Q: What does r²SCAN give for O3PbRu [Pm-3m, #221] (under 10 GPa)?
A: The magnetic moment is 0.41 μ_B/atom.

Q: What does r²SCAN give for Na2O2Pt [Immm, #71] (ε = +1.5% along [001], all other strain components zero)?
A: The calculated band-gap energy is 1.93 eV.

Q: What does GGA-PBEsol give for B2 MgLi [Pm-3m]?
A: The calculated density is 1.307 g/cm3, the mean nearest-neighbour (NN) spacing is 2.955 angstrom, the cell length a is 3.412 angstrom and the ⟨d⟩ from the Li site to its 8 NNs is 2.955 angstrom.

Q: What does SevenNet-l3i5 (machine-learned potential) give for TaSiC2 [P3m1]?
A: The E_f is -0.08 eV/atom.

Task: estimate the LDA result for Ba2LaNbO6 [Fm-3m, #225].
Answer: average volume per atom 15.8 Å3/atom
Experiment gives Ba2LaNbO6 (C2/m) a volume of 15.61 Å³/atom (300 K, diffraction).

Task: estimate the bond-order (force field) result for ordered Cd0.5Zn0.5Te [P3m1, #156] ((0001) plane strained biaxially by -3%).
Answer: strain energy per atom 11.68 meV/atom and average in-plane stress (tensile positive) -2.231 GPa

Task: estimate the PBE0@PBE result for an ultrathin sheet of ordered MoS0.5Se1.5 (biaxial in-plane strain ε = +0.75%).
Answer: calculated band-gap energy 2.59 eV

Q: What does GGA-PBEsol give for AsIn6P5 [C222, #21]?
A: The average volume per atom is 25.8 Å3/atom.

Task: estimate the r²SCAN result for AuFeOS [R3m, #160] (+2.4% biaxial strain parallel to (0001), zero out-of-plane strain) (remark: doubtful: the average over energy may be far from the value at the Fermi level itself, and can even change the other way).
Answer: density of states N(E) averaged over approximately EF ± 0.2 eV 0.447 states/eV per atom, average band velocity magnitude at EF 3.158 10⁵ m/s and spin polarization P close to the Fermi level -38.49 %

Task: estimate the PBE+D3(BJ) result for N2PbZr [P3m1, #156] (under 3 GPa).
Answer: ΔV/V0 -5.947 %

Task: estimate the rev-vdW-DF2 result for ordered W0.5Mo0.5STe [P3m1, #156] (+4.5% shear deformation between [1-100] and [11-20]).
Answer: mean nearest-neighbour (NN) spacing 2.515 angstrom, minimum distance from S to its nearest neighbors 2.418 angstrom and longest center-to-vertex distance in the S coordination polyhedron 2.456 angstrom

Task: estimate the GGA-PBEsol result for ordered Ta0.5Nb0.5C [P4/mmm, #123] ((110) plane strained biaxially by -1%).
Answer: average volume per atom 10.8 Å3/atom